Computed values

hcp Hf, ε_biax = +1% in the (0001) plane | AM05 | V/N 21.8 A^3/atom [experiment: unstrained Hf (P63/mmc): volume 22.35 Å³/atom (diffraction)]
Zr3Al (space group Pm-3m), at 8 GPa | r2SCAN | V/N 19.6 A^3/atom [experiment: Zr3Al (Pm-3m) at ambient pressure: volume 21.18 Å³/atom (diffraction)]
CSi3 (space group R3m, #160) | PET-MAD-S 1.6 (machine-learned potential) | V/N 14.6 A^3/atom
intermetallic NbTiMo2 (space group Cmmm, #65) | LDA | V/N 15.4 A^3/atom
BaMg2Sb2 (barium magnesium antimonide) (space group P-3m1, #164) | LDA | V/N 30.7 A^3/atom [experiment: volume 31.92 Å³/atom (diffraction)]
zinc-blende MgTe | r2SCAN | V/N 33.8 A^3/atom [experiment: MgTe (P63mc): volume 33.00 Å³/atom (diffraction)]
TaWCo6 (space group P-6m2) | PET-OMat-S (machine-learned potential) | V/N 11.8 A^3/atom
anti-CdCl2-type Cs2O, under an applied pressure of 3 GPa | LDA | V/N 26.3 A^3/atom [experiment: Cs2O (R-3m) at ambient pressure: volume 33.10 Å³/atom (diffraction)]
strontiofluorite (SrF2), ε_biax = -2.4% in the (001) plane | LDA | V/N 14.9 A^3/atom [experiment: unstrained SrF2 (Fm-3m): volume 15.54 Å³/atom (diffraction)]
MgZnO2 (magnesium zinc oxide) (space group P4/mmm, #123), ε_biax = -1.2% in the (001) plane | MS2 | V/N 9.4 A^3/atom
Al3BAs4 (space group P-43m, #215) | revTPSS | V/N 20.5 A^3/atom
ZnTe (zinc telluride) (space group F-43m, #216) | PBE | V/N 29.3 A^3/atom [experiment: volume 28.22 Å³/atom (diffraction)]
cristobalite-like BPO4 | PET-OMAD-S (machine-learned potential) | V/N 10.7 A^3/atom [experiment: volume 10.38 Å³/atom (diffraction)]
B3 ZnO, uniaxial strain ε = +2.4% along [110] | MACE-MPA-0 (machine-learned potential) | V/N 12.5 A^3/atom [experiment: unstrained ZnO (P63mc): volume 11.90 Å³/atom (298 K, diffraction)]
MgCdS2 (magnesium cadmium sulfide) (space group P3m1, #156), uniaxial strain ε = +1.5% along [0001] | PBEsol | V/N 23.8 A^3/atom
VO (vanadium oxide) (space group Pm-3m, #221) | PBEsol | V/N 9.7 A^3/atom [experiment: VO (Fm-3m): volume 8.57 Å³/atom (diffraction)]
antifluorite Na2Se | PBEsol | V/N 25.7 A^3/atom [experiment: volume 26.31 Å³/atom (diffraction)]
antifluorite Na2O | rSCAN | V/N 13.9 A^3/atom [experiment: volume 14.25 Å³/atom (diffraction)]
defect chalcopyrite Ga2ZnSe4 (space group I-4, #82) | PBEsol | V/N 23.5 A^3/atom
intermetallic W2RhAl5 (space group P4/mmm, #123) | r2SCAN | V/N 14.8 A^3/atom
intermetallic LiPtIn2 (space group Fm-3m, #225) | PET-OMAD-S (machine-learned potential) | V/N 17.3 A^3/atom
BN (space group F-43m) | r2SCAN | V/N 5.9 A^3/atom [experiment: volume 5.91 Å³/atom (diffraction)]
osbornite (TiN), uniaxial strain ε = +2.4% along [111] | optB88-vdW | V/N 9.7 A^3/atom [experiment: unstrained TiN (Fm-3m): volume 9.49 Å³/atom (diffraction)]
Cs2TeI6 (space group Fm-3m), +0.8% biaxial strain in the (001) plane | SevenNet-l3i5 (machine-learned potential) | V/N 49.7 A^3/atom
Hf3TiN4 (hafnium titanium nitride) (space group P-6m2, #187) | PET-OMAD-S (machine-learned potential) | V/N 10.9 A^3/atom
rock-salt HfN (space group Fm-3m, #225) | PBE | V/N 11.7 A^3/atom [experiment: volume 11.53 Å³/atom (diffraction)]
Ti4C3N (space group Pm-3m, #221) | LDA | V/N 9.5 A^3/atom
MgZn2O3 (space group I-4m2), -1% biaxial strain in the (100) plane | PET-MAD-S 1.6 (machine-learned potential) | V/N 11.7 A^3/atom
intermetallic WAl5 (space group P6322, #182) | EAM (force field) | V/N 16.9 A^3/atom
rock-salt RbCl (space group Fm-3m, #225), under an applied pressure of 0.5 GPa | PBE | V/N 36.4 A^3/atom [experiment: RbCl (Fm-3m) at ambient pressure: volume 35.63 Å³/atom (diffraction)]
BeF2 (space group Fm-3m) | PBEsol | V/N 7.7 A^3/atom [experiment: BeF2 (P6222): volume 12.43 Å³/atom (diffraction)]
Al2InN3 (space group P-3m1) | optB88-vdW | V/N 10.1 A^3/atom